We ran GGA-PBE on tetragonal MgHf2Rh5B2 in P4/mbm, #127 and found that its volume is 13.8 Å3/atom.

When Sr2PtH6 in Cmce is calculated with GGA-PBEsol, the volume is 11.5 Å3/atom.

Experimentally, RbPO3 (P21/c) has a volume of 16.50 Å³/atom (diffraction). We ran GGA-PBE on orthorhombic RbPO3 in Cmc21, #36 and found that its volume is 18.8 Å3/atom.

We ran r²SCAN on orthorhombic K5AlO4 in Pmmn, #59 (spin polarization neglected) and found that its theoretical VBM–CBM gap is 2.37 eV.

We ran r²SCAN+U on trigonal KMnVO4 in P-3, #147 and found that its energetic preference for ferromagnetism over the lowest-lying alternative ordering is -8 meV per magnetic atom.

When tetragonal Na2CoP2O7 (element: Na) is calculated with r²SCAN, the hull distance of the fully Na-depleted structure is 226 meV/atom.

We ran r²SCAN on tetragonal V2OsB2 in P4/mbm, #127 and found that its modulus of elasticity in shear is 210 GPa and its Young's modulus is 517 GPa.

When monoclinic Ag2FeSiS4 in Pc, #7 is calculated with r²SCAN+rVV10, the formation energy from the elements is -0.49 eV atom⁻¹.